In3Ga2AlSb6 (Pmm2)
functional: r2SCAN
hole conductivity effective mass (directional harmonic mean): 0.062 mₑ

Rh$_{3}$Ta$_{2}$Y (P4/mmm, No. 123)
functional: r2SCAN+SOC
DOS near E$_{F}$ (about ±0.2 eV): 0.911 states/eV per atom

FeB-type TiSi (Pnma, No. 62), (001) in-plane biaxial strain of +0.5%
functional: MACE-MPA-0 (machine-learned potential)
volume per atom: 15 A^3/atom

Zn$_{3}$Rh$_{2}$PtZr$_{3}$ (P$\bar{6}$2m, No. 189)
functional: PBEsol
DOS near E$_{F}$ (about ±0.2 eV): 0.700 states/eV per atom
polycrystalline shear modulus in the Voigt-Reuss-Hill approximation: 47.21 GPa
Hill-averaged Young's modulus: 128.9 GPa
single-crystal elastic constant C11: 227.4 GPa
single-crystal elastic constant C12: 135.7 GPa
single-crystal elastic constant C13: 137.9 GPa

ordered Mg$_{0.4}$Zn$_{0.6}$O (I$\bar{4}$m2, No. 119), (001) in-plane biaxial strain of -3%
functional: DD-r2SCANH
theoretical electronic band gap: 4.1 eV
experiment: Mg0.4Zn0.6O (alloy, wurtzite, P63mc): optical gap = 4.35 eV (film, 298 K, approximate, excitonic absorption edge, barrier layers, optical transmittance)

BiSrCsBr$_{6}$ (P312, No. 149)
functional: PBEsol
single-crystal elastic constant C33: 7.58 GPa
single-crystal elastic constant C44: 4.42 GPa
Hill-averaged Poisson ratio: 0.347
speed of sound (longitudinal, polycrystalline): 1.864 km s⁻¹
polycrystalline transverse sound velocity: 0.901 km s⁻¹
Debye temperature from elastic wave velocities: 85.60 K

TlAgGeF$_{6}$ (P312, No. 149), (0001) in-plane biaxial strain of -4.5%
functional: PBEsol
ΔE vs. the undeformed cell: 15.45 meV atom⁻¹
average in-plane normal stress (+ tensile, − compressive): -3.003 GPa

ordered W$_{0.375}$Mo$_{0.625}$ (P4mm, No. 99)
functional: TM
remark: doubtful
DOS near E$_{F}$ (about ±0.2 eV): 0.489 states/eV per atom

PtPdSr$_{2}$ (R3m, No. 160)
functional: HSE12
DOS near E$_{F}$ (about ±0.2 eV): 0.549 states/eV per atom
Fermi velocity averaged over the Fermi surface: 3.090 10⁵ m/s
polycrystalline shear modulus in the Voigt-Reuss-Hill approximation: 8.64 GPa
Hill-averaged Young's modulus: 23.22 GPa
single-crystal elastic constant C11: 63.04 GPa
single-crystal elastic constant C12: 40.23 GPa

monoclinic NbAlO$_{4}$ (C2/m, No. 12)
functional: r2SCAN
bulk modulus B: 194 GPa

Zn$_{3}$CuTe$_{4}$ (P$\bar{4}$3m, No. 215), (110) in-plane biaxial strain of -2%
functional: PBEsol
lowest Γ-point phonon frequency excluding acoustic modes (imaginary reported as negative): 51.91 cm⁻¹

MgAs$_{4}$ (P2$_{1}$/c, No. 14)
functional: PET-MAD-S 1.6+D3(BJ) (machine-learned potential)
volume per atom: 23 A^3/atom
experiment: MgAs4 (P41212): volume = 22.91 Å³/atom (diffraction)

PbSnGeCSi$_{8}$ (P1, No. 1)
functional: r2SCAN
mean nearest-neighbour (NN) distance of carbon for a coordination number of 4: 2.083 angstrom

KVOBr3Cl (P1), -0.75% biaxial strain in the (001) plane
functional: r2SCAN
theoretical electronic band gap: 1.0 eV

Ga$_{2}$InScN$_{4}$ (P2/m, No. 10), under uniaxial strain of +1% in the [001] direction
functional: rev-vdW-DF2
theoretical direct gap E$_{g}$,dir: 0.840 eV

Zn5S3Te2 (R3m)
functional: PBEsol
single-crystal elastic constant C33: 120.7 GPa
single-crystal elastic constant C44: 24.20 GPa
Hill-averaged Poisson ratio: 0.302
speed of sound (longitudinal, polycrystalline): 4.504 km s⁻¹
polycrystalline transverse sound velocity: 2.400 km s⁻¹
Debye temperature from elastic wave velocities: 282.6 K

AlZnNi$_{4}$Zr$_{2}$ (P$\bar{3}$m1, No. 164)
functional: r2SCAN
volume per atom: 14 A^3/atom

AlInBeSe$_{2}$S$_{2}$ (C2, No. 5)
functional: LDA
conduction-band effective mass: 0.22 mₑ

ZnIn$_{2}$GeN$_{4}$ (I$\bar{4}$, No. 82)
functional: AM05
theoretical electronic band gap: 0.4 eV

InScYN$_{3}$ (Imm2, No. 44), (001) in-plane biaxial strain of -0.5%
functional: r2SCAN
lattice parameter along the a axis: 3.310 angstrom
b lattice parameter: 4.704 angstrom
c: 9.920 angstrom
density ρ: 6.250 g/cm³
average nearest-neighbor distance: 2.298 angstrom
shortest Y nearest-neighbour distance: 2.355 angstrom

In$_{2}$CaBaN$_{2}$ (Imma, No. 74)
functional: WC
E$_{form}$: -0.6 eV/atom

LiLa2AuO2Se2 (P-4m2)
functional: AM05
theoretical electronic band gap: 1.2 eV

Zn$_{2}$Ba$_{3}$P$_{4}$ (C2/m, No. 12)
functional: HSE06
theoretical electronic band gap: 0.2 eV

MgBeSe$_{2}$ (I$\bar{4}$2d, No. 122)
functional: r2SCAN
remark: without LO-TO splitting
highest-frequency Γ mode without LO–TO splitting: 498 cm⁻¹

Pb2MgSe2Te (Immm)
functional: HSE06
theoretical direct gap E$_{g}$,dir: 1.783 eV

w-BN
functional: PBEsol on HSE06 bands+SOC
mobility of holes parallel to the basal plane at room temperature: 561.9 cm² V⁻¹ s⁻¹
μ$_{h}$,c (300 K): 349.3 cm² V⁻¹ s⁻¹
μ$_{h}$ along the stress axis at room temperature: 561.9 cm² V⁻¹ s⁻¹
average hole mobility perpendicular to the stress at room temperature: 455.6 cm² V⁻¹ s⁻¹
experiment: BN (cubic, F-43m): hole mobility = 500 cm²/(V s) (300 K), hole mobility = 500 cm²/(V s) (300 K, p-type, acceptor concentration 5e18 cm-3), hole mobility = 500 cm²/(V s) (5e+18 carriers per cm³, Hall mobility, p-type)

cubic BAs, +1.8% [110]/[001] shear strain
functional: PBEsol
lowest Γ-point phonon frequency excluding acoustic modes (imaginary reported as negative): 683.3 cm⁻¹
directionally averaged lattice thermal conductivity κ$_{L}$ at room temperature: 1215 W m-1 K-1
Tr(κ$_{L}$)/3 at room temperature with zero isotopic mass variance: 1399 W m-1 K-1
experiment: BAs (zincblende, F-43m): thermal conductivity = 1000 W/(m K) (single crystal, grown by chemical vapor transport)

CuNb (P4/mmm, No. 123), same cell size and shape as NbPt
functional: PBEsol
ρλ figure of merit for basal-plane transport: 4.892 10⁻¹⁶ Ω m²
(ρλ)_c: 10.32 10⁻¹⁶ Ω m²

GaAgCl$_{4}$ (I$\bar{4}$, No. 82)
functional: MACE-MPA-0 (machine-learned potential)
E$_{form}$: -1.1 eV/atom

Ti$_{2}$ScB$_{6}$ (P6/mmm, No. 191)
functional: PBEsol
electron-phonon resistivity at 300 K: 6 μΩ-cm

Pt$_{3}$Ir$_{5}$ (P4/mmm, No. 123)
functional: MACE-MPA-0 (machine-learned potential)
volume per atom: 15 A^3/atom

Al$_{2}$InCNO (R$\bar{3}$m, No. 166)
functional: MACE-MPA-0 (machine-learned potential)
polycrystalline shear modulus in the Voigt-Reuss-Hill approximation: 79.35 GPa
Hill-averaged Young's modulus: 206.6 GPa
single-crystal elastic constant C11: 317.6 GPa
single-crystal elastic constant C12: 131.5 GPa
single-crystal elastic constant C13: 101.2 GPa
single-crystal elastic constant C33: 271.4 GPa